Calculated properties

Crystal	Space group	System	Theory	Remark	Volume [Å³/atom]	experiment
orthorhombic HfBi2	Pnma, orthorhombic	-	r²SCAN	-	27	-
rhombohedral PtZr3S6Se2	R-3m, rhombohedral	-	HSE06	-	23	-
rhombohedral MgLa2SiO6	R-3, rhombohedral	-	GGA-PBEsol	-	11	-
monoclinic La4PtSeS2	P2/m, monoclinic	-	PET-MAD-S 1.6 (machine-learned potential)	-	27	-
orthorhombic LuTaO4	Cmc2_1, orthorhombic	-	GGA-PBEsol	-	13	LuTaO4 (P2/c): volume 11.92 Å³/atom (diffraction)
orthorhombic Zr6FeCd5	Immm, orthorhombic	-	r2SCAN+SOC	-	21	-
orthorhombic MoAgPt	Cmmm, orthorhombic	-	EAM (force field)	doubtful: it relaxed to a cell whose proportions differ from the given one's by over 8%	16	-
cubic Ni4AgSe8	F-43m, cubic	+2.4% uniaxial strain along [111]	GGA-PBEsol	-	20	-
Pb2SnSiSb4	I-4	at 1.5 GPa	HSE06	-	27	-
trigonal Ti3S5Te	P31m, trigonal	-	vdW-DF-cx	-	20	-
rhombohedral VMnCo4Ga2	R3m, rhombohedral	R3m order with 75% unlike pairs	PET-OMat-S (machine-learned potential)	-	12	-
cinnabar (HgS)	P3_221, trigonal	at 1 GPa	r2SCAN+D3(BJ)	-	23	HgS (P3221) at ambient pressure: volume 23.55 Å³/atom (diffraction)
hexagonal CsScS2	P6_3/mmc, hexagonal	at 2 GPa	vdW-DF3-opt2	-	24	-
hexagonal Co3Ni	P6_3/mmc, hexagonal	-	GGA-PBEsol	-	10	-
CoPtZnO4	Imma	-	r²SCAN	-	11	-
tetragonal TaP	I4_1md, tetragonal	+0.8% uniaxial strain along [110]	LDA	-	15	-
orthorhombic Zr2MnIr2CuAl2	Fmm2, orthorhombic	-	r²SCAN	-	15	-
tetragonal Ge2Hg2STe3	P4/mmm, tetragonal	-	r²SCAN	-	27	-
monoclinic HfTiCo2B6	C2/m, monoclinic	at 10 GPa	GGA-PBEsol	-	8	-
orthorhombic Mg2GaSbN4	Pmc2_1, orthorhombic	-	BEEF-vdW	-	13	-
monoclinic BaLaNiSbO6	Cm, monoclinic	-	CHGNet 0.3.0 (machine-learned potential)	-	13	-
monoclinic ordered Ge0.875Si0.125	Cm, monoclinic	+2.25% uniaxial strain along [100]	LDA	-	23	-
tetragonal Pb3HgSe4	P4/mmm, tetragonal	-	LDA	-	26	-
AgBiSb2Te4	Fmmm	-	r²SCAN	-	31	-
monoclinic Cd2Ge2As3P	C2, monoclinic	-	GGA-PBEsol	-	24	-
trigonal Ti3MoRu2	P-3m1, trigonal	-	GGA-PBEsol	-	14	-
hexagonal InCuAl2O4	P-6m2, hexagonal	-2.25% uniaxial strain along [11-20]	r²SCAN	-	11	-
rhombohedral PbB2SnO6	R-3, rhombohedral	-	HSE06	-	12	-
monoclinic Pb2MgWO6	P2_1/c, monoclinic	-	GGA-PBEsol	-	13	Pb2MgWO6 (Pnma): volume 12.90 Å³/atom (diffraction)
monoclinic Cr2Pd3Pt5	Pm, monoclinic	no spin	r²SCAN	-	14	-
PbMgS2	P3m1	at 2 GPa	SevenNet-l3i5 (machine-learned potential)	-	28	-
InGa3Al4As8	C2	-	GGA-PBEsol	-	24	-